Measurements on ZnMgO2 (alloy, P63mc) find a band gap of 4.5 eV (film).
Task: estimate the DFT (PBEsol) result for the (10-10) ZnMgO2 surface in No. 166 (film 5.2 angstroms in thickness).
Answer: computed smallest direct gap 0.661 eV

Task: estimate the DFT (PBE) result for the (11-20) surface of SnGe2Se2Te in P3m1 (6.2 Å film).
Answer: computed smallest direct gap 0.907 eV

Q: What does DFT (PBE) give for InSbSeTe2 in No. 160 (remark: doubtful: the gap is so narrow that the bands may be crossed or inverted)?
A: The computed smallest direct gap is 0.864 eV.

Experimentally, bulk GeO2 (hexagonal, quartz type, P3121) has a band gap of 6.6 eV.
Q: What does DFT (r2SCAN) give for the (0001) quartz-type germanium dioxide surface (film 11.5 angstroms in thickness)?
A: The computed smallest direct gap is 4.157 eV.

Q: What does PBE+D3 give for CdGeI4 in No. 6?
A: The computed smallest direct gap is 2.193 eV.

Q: What does r2SCAN+D4 give for Cu2SO4 in Fddd?
A: The computed smallest direct gap is 1.656 eV.

Q: What does rev-vdW-DF2 give for the (100) Sc4YN5 surface in No. 12 (film 18.8 angstroms in thickness)?
A: The computed smallest direct gap is 0.312 eV.

Task: estimate the DFT (PBE) result for the (11-20) AlGaIn2P4 surface in No. 156 (film 4.0 angstroms in thickness).
Answer: computed smallest direct gap 2.135 eV

As measured, bulk SnO2 (rutile, P42/mnm) has a band gap of 3.8 eV (powder, UV-vis-NIR diffuse reflectance).
Task: estimate the HSE06@PBE result for a sheet of SnO2 (tin dioxide) in No. 164 (thickness of 2 layers).
Answer: computed smallest direct gap 4.049 eV

Experimentally, bulk LiNbO3 (R3c) has a smallest direct gap of 4.3 eV (single crystal, 298 K, direct transition).
Task: estimate the WC result for the (11-20) trigonal lithium niobate surface (film 10.3 angstroms in thickness).
Answer: computed smallest direct gap 3.035 eV

Q: What does HSE06@PBE give for the (0001) surface of SiSn in P-6m2 (13.9 Å film, hydrogen-capped)?
A: The computed smallest direct gap is 0.820 eV.

In experiments on MoWS4 (alloy, P63/mmc), the smallest direct gap is 1.92 eV (80 K, reflectance).
Q: What does hybrid DFT (HSE06) give for MoWS4 in C2/m?
A: The computed smallest direct gap is 2.119 eV.

As measured, bulk CsMgCl3 (P63/mmc) has a band gap of 8.5 eV.
Q: What does HSE06@PBE give for the (11-20) surface of hexagonal CsMgCl3 in P63/mmc (7.5 Å film)?
A: The computed smallest direct gap is 6.017 eV.

When LiTaO3 (R3c) is measured, the smallest direct gap is 4.9 eV (298 K).
Q: What does vdW-DF give for ferroelectric lithium tantalate in No. 161?
A: The computed smallest direct gap is 3.708 eV.

Measurements on bulk SiC (3C, F-43m) find a smallest direct gap of 6.0 eV (298 K).
Task: estimate the PBE+D3(BJ) result for the (10-10) surface of 4H-SiC in P63mc (8.0 Å film, hydrogen-capped).
Answer: computed smallest direct gap 2.752 eV

Q: What does HSEsol give for a sheet of CuAgI2 in No. 11 (1 ML)?
A: The computed smallest direct gap is 2.974 eV.

In experiments on bulk Ga2O3 (corundum, R-3c), the smallest direct gap is 5.32 eV.
Q: What does PBE+D3 give for the (10-11) alpha-gallium oxide surface in No. 167 (film 8.4 angstroms in thickness)?
A: The computed smallest direct gap is 1.780 eV.

Q: What does PBE0@PBE give for a (10-10) film of BN (boron nitride) (with a thickness of about 9 Å)?
A: The computed smallest direct gap is 6.994 eV.

Q: What does DFT (r2SCAN) give for anti-Ruddlesden-Popper Ca4P2O?
A: The computed smallest direct gap is 1.855 eV.

Task: estimate the PBE0@PBE result for the (100) BiSi2NbO8 surface in No. 119 (film 10.3 angstroms in thickness).
Answer: computed smallest direct gap 4.092 eV

Q: What does hybrid DFT (HSE06) give for the (001) Ru2Sb2TeS surface in No. 4 (film 12.0 angstroms in thickness)?
A: The computed smallest direct gap is 0.195 eV.

Task: estimate the HSE06@PBE result for the (010) beta-platinum(II) iodide surface in No. 14 (film 12.8 angstroms in thickness).
Answer: computed smallest direct gap 1.099 eV

Q: What does DFT (LDA) give for the (11-20) SnPbSTe surface in No. 160 (film 4.3 angstroms in thickness)?
A: The computed smallest direct gap is 1.304 eV.

Task: estimate the HSE06@PBE result for the (11-20) AlInSb2 surface in No. 156 (film 4.5 angstroms in thickness).
Answer: computed smallest direct gap 2.047 eV